Crystal	Symmetry	System	Theory	Remark	Highest-frequency Γ mode without LO–TO splitting [1/cm]	experimental value
In2PSb	R-3m	-	PET-OMat-S (machine-learned potential)	without LO-TO splitting	172	-
ZnSnO2	P4mm	-	PBE+D3	without LO-TO splitting	521	-
Ag3Bi2SbTe6	P-3m1	-	SevenNet-l3i5 (machine-learned potential)	without LO-TO splitting	132	-
MoReS4	-	sheet, +0.8% biaxial strain in its plane	DFT-PBE	without LO-TO splitting	410	-
wurtzite GaP	P6_3mc	+2.4% uniaxial deformation along [11-20]	DFT-PBE	without LO-TO splitting	352	unstrained GaP (zinc blende, F-43m): highest zone-centre phonon = 367 cm⁻¹ (Raman spectroscopy)
ZrSi5N8	R-3m	-	GFN1-xTB (tight binding)	without LO-TO splitting	757	-
Cs2NaFeF6	Fm-3m	-	DFT-PBEsol	without LO-TO splitting	483	-
cubic Cs3Sb	-	(110)-plane biaxial strain: +2.4%	DFT-PBE	without LO-TO splitting	66	-
HfPtS2Se2	Pm	-3% uniaxial deformation along [010]	r2SCAN+rVV10	without LO-TO splitting	343	-
α-Li2O	-	(001)-plane biaxial strain: +2.4%	DFT-PBE	without LO-TO splitting	519	unstrained Li2O (antifluorite, Fm-3m): highest zone-centre phonon = 520 cm⁻¹ (powder, Raman spectroscopy)
Al2CO	P-6m2	at 6 gigapascals	SevenNet-0+D3(BJ) (machine-learned potential)	without LO-TO splitting	769	-
InAlP2	P-4m2	-	RPBE	without LO-TO splitting	397	-
SnSi3C4	P-43m	-	DFT-PBEsol	without LO-TO splitting	782	-
L12 TaIr3	-	(001)-plane biaxial strain: +2.25%	vdW-DF-C09	without LO-TO splitting	175	-
CuPbSTe	R3m	-	DFT (LDA)	without LO-TO splitting	334	-
Sc2GeSiO7	Cm	-	DFT-PBEsol	without LO-TO splitting	1068	-